Simulation summary

According to PBE, RuNiSi2 [P21, No. 4] has a mean atomic volume of 12.3 Å³ per atom.
At the PBE level, Ni2PAsS2 [P21, No. 4] shows a formation energy of -0.34 eV atom⁻¹.
At the rev-vdW-DF2 level, HfZrTa2Se8 [P2/m, No. 10] shows a DOS within ~0.4 eV of EF of 0.404 states/eV per atom.
At the PBEsol level, a sheet of In3Al2GaSe3Te3 (remark: doubtful) shows an electron affinity of 4.36 eV.
According to r2SCAN, YIrAl [Imma] (remark: doubtful: it includes the strain energy of another functional's geometry) has a formation energy of -0.93 eV atom⁻¹.
According to PET-OMat-S (machine-learned potential), TaNbN2 [P-6m2, No. 187] has a stiffness matrix element C44 of 194.2 GPa.
According to LDA, a (10-10) slab of wurtzite MgTe (4.0 Å film) has an electron affinity of 3.36 eV.
According to PBE, a (100) slab of In5P2As2Sb [I-4m2, No. 119] (6.5 Å film) (remark: doubtful: it includes the strain energy of another functional's geometry) has a surface energy per unit area of 0.48 J/m^2.
At the WC level, a (11-20) slab of AuAg [R-3m, No. 166] (7.3 Å film) (remark: doubtful: it includes the strain energy of another functional's geometry) shows a surface energy per unit area of 1.19 J/m^2.
According to HSE06, a two-dimensional crystal of Ge4SeS3 has a valence band maximum below the vacuum level of 4.60 eV.
At the WC level, the (001) surface of rock-salt ZrN [Fm-3m] (20.4 Å film) shows a DOS within ~0.2 eV of EF of 0.338 states/eV per atom.
According to LDA, a (10-10) slab of 4H-SiC [P63mc, No. 186] (5.3 Å film, hydrogen-capped) has an electron affinity of 1.88 eV.
At the PBEsol level, an O_N center in Re2N [P63/mmc, No. 194] (1 in 8) shows a DOS within ~0.4 eV of EF of 0.380 states/eV per atom.
According to PET-OMat-S (machine-learned potential), InGaAl2Sb4 [Cm] has a Voigt–Reuss–Hill shear modulus of 24.64 GPa, a Young's modulus (Voigt–Reuss–Hill average) of 62.39 GPa, a polycrystalline Poisson's ratio ν (Hill average) of 0.266, an estimated Vickers hardness (empirical correlation) of 3.721 GPa, a longitudinal wave speed cL in a polycrystal of 4.029 km/s and a S-wave velocity of the polycrystalline material of 2.275 km/s.
According to r2SCAN, MgCdZn2Se2S2 [Cm] (remark: doubtful: it includes the strain energy of another functional's geometry) has a mixing energy relative to MgCdZn2Se4 and MgCdZn2S4 in the Cm structure of -0.914 meV atom⁻¹.
At the PBEsol level, Fe substituting for Cu (site 2 of 2) in CdCuO2 [P3m1] (12.5% Fe) shows a cell length a of 3.348 Å, a unit cell dimension c of 11.18 Å, an average nearest-neighbor distance at the 4-coordinate dopant site of 1.896 Å and a change in average atomic volume of 0.744 %.
According to r2SCAN, the (100) surface of Ga2AlNP2 [Imm2] (7.3 Å film) (remark: doubtful: it includes the strain energy of another functional's geometry) has a surface energy per unit area of 0.93 J/m^2.
According to r2SCAN, a two-dimensional crystal of ZrSSe [P63mc, No. 186] (1 layer) (remark: doubtful) has a valence band maximum below the vacuum level of 6.79 eV.
At the rev-vdW-DF2 level, P substituting for Te (next to 3 Bi and 3 Sn) in SnBiSbTe4 [R3m] (1 in 16) shows a cell length a of 4.358 Å, a unit cell dimension c of 41.32 Å, an average nearest-neighbor distance at the 6-coordinate dopant site of 2.976 Å and a change in average atomic volume of -2.946 %.
In the lab, SiO2 (amorphous) shows an ionisation energy of 9.4 eV. According to HSEsol, a (0001) slab of alpha-quartz SiO2 [P3221, No. 154] (5.5 Å film) has a valence band maximum below the vacuum level of 9.60 eV.
At the HSE06 level, a sheet of GeC shows a valence band maximum below the vacuum level of 5.30 eV.
At the r2SCAN level, a neutral V_W center in ReO3-type WO3 (32-atom cell) shows a calculated occupied-unoccupied gap of 0.000 eV.
Measurements on CuInTe2 (I-42d) find a formation enthalpy of -107.1 kJ/mol. According to PBE, CuInTe2 [C2/m, No. 12] has a formation energy of -0.12 eV atom⁻¹.
According to PBE, a (100) slab of TiPtSi2 [Pmn21, No. 31] (6.1 Å film) has a work function φ of 4.56 eV.
According to r2SCAN, a C_N center (site 4 of 4) in GeSi2N4 [R3m, No. 160] (1 in 16) has a cell length a of 5.581 Å, a unit cell dimension c of 13.84 Å, an average nearest-neighbor distance at the 4-coordinate dopant site of 1.932 Å and a change in average atomic volume of 1.133 %.
According to LDA, Hf3SnZr4S16 [C2/m, No. 12] (remark: doubtful: it includes the strain energy of another functional's geometry) has a formation energy of -1.52 eV atom⁻¹.
At the SevenNet-0 (machine-learned potential) level, Co substituting for B in ScBSe3 [I-4m2] (under -1.5% of biaxial strain in the (001) plane (on the ordered crystal's own axes), 1 in 5) shows a substitutional energy of -0.34 eV.
At the optB86b-vdW level, the (001) surface of rock-salt LuBi [Fm-3m] (15.3 Å film) shows a DOS within ~0.2 eV of EF of 0.151 states/eV per atom.
At the PBEsol level, the (010) surface of Nb2WMo [Cmmm] (6.8 Å film) shows a DOS within ~0.2 eV of EF of 1.071 states/eV per atom.
According to PET-OMat-S+D3(BJ) (machine-learned potential), a sheet of In3GaSe3S [Cm] (1 layer) has a cleaving energy of 0.30 J/m^2.
At the PBE+D3(BJ) level, BiPTa2O4S4 [Cm, No. 8] shows a calculated direct band gap of 2.272 eV.
Experiment gives La2CuO4 (Cmce) a volume of 13.58 Å³/atom (diffraction). According to PBEsol, T′-phase La2CuO4 has a mean atomic volume of 14.0 Å³ per atom.